Computed values

According to GW (G0W0 from PBE), Rb2SiF6 in Fm-3m (on the lattice of Cs2SiF6) has a calculated band gap of 10.76 eV. At the TPSS level, orthorhombic CsScTe2 in #40 shows a calculated band gap of 1.65 eV. According to vdW-DF, cubic scandium nitride has a calculated band gap of 0.15 eV. As measured, ScN (Fm-3m) has a band gap of 0.9 eV. At the r2SCAN+rVV10 level, monoclinic C2H8MgN2O4S2 in #14 (P = 8 GPa) shows a calculated band gap of 4.10 eV. According to r²SCAN, Li2MgSiTe4 in I-4 has a calculated band gap of 2.13 eV. According to LDA (VWN), rhombohedral LiTmS2 in #166 has a calculated band gap of 0.00 eV. According to HSE, Ni12InSi3 in P4/mmm has a calculated band gap of 0.00 eV. At the mBEEF level, triclinic C14H4Br10 in #2 (P = 3 GPa) shows a calculated band gap of 3.01 eV. According to HSE06@PBE, monoclinic GeSnO4 in #5 (P = 5 GPa) has a calculated band gap of 3.15 eV. At the HISS level, CdSnO3 in R3c (R3 order with 100% unlike pairs) shows a calculated band gap of 3.53 eV. Experimentally, CdSnO3 (Pnma) has a band gap of 3.0 eV (powder). At the rVV10 level, trigonal ReWZr2S8 in #156 shows a calculated band gap of 0.00 eV. At the r2SCAN0 level, orthorhombic AlGaS2Te in #44 shows a calculated band gap of 3.84 eV. At the PBE0 level, monoclinic Ga2SeS in #10 (-0.5% [010] uniaxial strain) shows a calculated band gap of 2.73 eV. At the HSE level, monoclinic Mo2Cr3C2 in #12 (+1.2% [100] uniaxial strain) shows a calculated band gap of 0.00 eV. According to HSE, Zn3N2 in P63/mmc has a calculated band gap of 0.49 eV. Experiment gives Zn3N2 (cubic, Ia-3) a band gap of 1.23 eV (film). At the HSE level, C40 CrSi2 in P6222 (+2% uniaxial strain along [11-20]) shows a calculated band gap of 1.37 eV. Measurements on unstrained CrSi2 (C40, P6222) find a band gap of 0.35 eV (single crystal). At the GGA-PBEsol level, trigonal GaAl3B2N6 in #156 (P = 10 GPa) shows a calculated band gap of 3.61 eV. According to r²SCAN, tetragonal Ag5SnSb in #123 (in the unit cell of Pt5SnSb) has a calculated band gap of 0.00 eV. At the HSE level, Ba3Ni2O6 in I4/mmm (-2.4% biaxial strain in the (100) plane) shows a calculated band gap of 0.00 eV. At the PBEsol+SOC level, hexagonal MnCoGe in #189 shows a calculated band gap of 0.00 eV. According to r2SCAN+SOC, TiNi2Al in Fm-3m has a calculated band gap of 0.00 eV. As measured, TiNi2Al (Fm-3m) has a band gap of 0 eV (Heusler, a metal, no gap). According to SOGGA, triclinic InC4O2F2 in #2 has a calculated band gap of 1.31 eV. According to r2SCAN50, triclinic RbB3S5 in #1 (in the unit cell of KB3S5) has a calculated band gap of 6.23 eV. According to HSE, Ga2GeO5 in Pnnm (at 10 GPa) has a calculated band gap of 4.77 eV. At the vdW-DF-C09 level, Ag2CdGeSe2Te2 in P1 shows a calculated band gap of 0.00 eV. At the GLLB-SC level, orthorhombic Mg2Zn3S5 in #44 (+1% [010] uniaxial strain) shows a calculated band gap of 4.27 eV. According to r²SCAN, orthorhombic Ba7Ga3O2 in #65 has a calculated band gap of 0.00 eV. At the HSE level, trigonal Pt2AuTe6 in #162 shows a calculated band gap of 0.00 eV. At the LDA level, Ta5Au7 in C2/m shows a calculated band gap of 0.00 eV. According to WC, rhombohedral Sc4AgCu2Zn in #166 has a calculated band gap of 0.00 eV. According to r²SCAN, CrAu3 in Pm-3m (+1% biaxial strain in the (001) plane) has a calculated band gap of 0.00 eV. At the r²SCAN level, monoclinic In4Pd6SnPb in #12 ((100) plane strained biaxially by +0.5%) shows a calculated band gap of 0.00 eV.